DFT results

A (110) thin film of Y5RuCu4 (thickness of about 7 Å, with substitution of the outermost Cu by Pd) was studied in optPBE-vdW, where its work function equals 3.65 eV. Within DFT-HSE06, a (101) thin film of Pd4Ag3 (approx. thickness: 8 Å, orientation: {771} (parent cubic basis)) is found to have a density of states within about 0.2 eV of the Fermi level of 0.401 states/eV per atom. Within Stillinger-Weber (force field), wurtzite CdSe (P63mc) is found to have a shear modulus (Hill average) of 31.29 GPa, a Young's modulus (Hill average) of 78.57 GPa, an elastic constant C11 of 97.10 GPa, an elastic constant C12 of 33.84 GPa, an elastic constant C13 of 29.65 GPa and an elastic constant C33 of 101.3 GPa. Experiment gives it a shear modulus of 15.3 GPa, a Young's modulus of 50 GPa, a C11 of 70.46 GPa (hexagonal, single crystal, 298 K), a C12 of 46.1 GPa, a C13 of 39.26 GPa (wurtzite, single crystal, 298 K, adiabatic) and a C33 of 83.6 GPa (single crystal, 298 K). In2CrTeO8 (Cmmm) was studied in r2SCAN+rVV10, where its net moment equals 0.17 μB/atom. AgBO2 (I-42d) was studied in DFT-PBEsol (remark: doubtful), where its hole mass (harmonic mean over directions) equals 2.328 m_e. The (110) surface of Ag4SbSe4 (C2/m) (7.4 Å film) was studied in DFT-PBEsol, where its surface energy equals 0.30 J/m2. Within DFT-r2SCAN, a neutral silicon vacancy defect (next to 6 Ru and 3 Zr) in ZrRuSi (Cc) (36-atom host supercell) is found to have a mean outward shift of the defect site's first shell of neighbours of -0.056 Å and a largest shift of a host atom of 0.535 Å. A lithium atom occupying a magnesium lattice site in Mg2Cu3Ge (P63/mmc) (1-in-12 replacement) was studied in DFT-PBEsol, where its substitution energy equals -0.03 eV.